Simulation summary

* AlCo2Ni (space group #11): PET-OMat-S (machine-learned potential) G_VRH 77.62 GPa, VRH-averaged elastic modulus E 200.4 GPa, VRH Poisson's ratio 0.291, vL (polycrystal) 5.983 km/s, isotropic aggregate VS 3.249 km/s, Debye temperature ΘD from the average sound velocity 478.2 K
* GeO2 (space group C2/c), -0.5% biaxial strain in the (001) plane: PBEsol atomic volume 15.5 Å³/atom [experimental value: unstrained GeO2 (P42/mnm): volume 9.21 Å³/atom (diffraction)]
* Bi2Te2Se, sheet, +3% biaxial strain in its plane: PET-OMat-S (machine-learned potential) elastic strain energy 10.75 meV per atom, mean normal membrane stress (tension positive) 1.658 N/m
* RuNiGe2 (space group #4), external pressure of 12 GPa: MACE-MPA-0 (machine-learned potential) atomic volume 12.8 Å³/atom
* SnSi2Ge3 (space group #8), ordered, space group Cm: GFN1-xTB (tight binding) G_VRH 32.22 GPa, VRH-averaged elastic modulus E 84.09 GPa, highest zone-center phonon frequency of the computed cell 350.0 cm^-1, ΔE relative to the Imm2 configuration 10.13 meV per atom
* Fe2Ag3Cu2Ga (space group #47): PBE net magnetic moment μ 0.62 μB per atom
* Te (space group #12): HSE06 calculated electronic band gap 0.00 eV [experimental value: Te (P3221): band gap 0.33 eV]
* Ba3SnS5 (space group #140), +1% biaxial strain parallel to (001): PBEsol strain perpendicular to the (001) plane -0.914 %
* Hf2Zr3CN4 (space group #166): SevenNet-l3i5 (machine-learned potential) formation energy from the elements -1.62 eV per atom
* OsCoSi4 (space group #64): PBE maximum spin magnetic moment on a single atom 0.000 Bohr magnetons
* Sc2InGaN4 (space group #139): PBE lattice parameter a 4.517 Å, lattice constant c 9.023 Å, density 5.961 g/cc, nearest-neighbor distance averaged over all atoms 2.207 Å, distance from nitrogen to the closest atom in its first coordination shell 2.124 Å, longest N bond length in the first coordination shell 2.387 Å
* zinc-blende InAs (space group F-43m), -1.2% biaxial strain in the (111) plane: CHGNet 0.3.0 (machine-learned potential) elastic strain energy 1.159 meV per atom, average of the two in-plane principal stresses (tension taken as positive) -0.386 GPa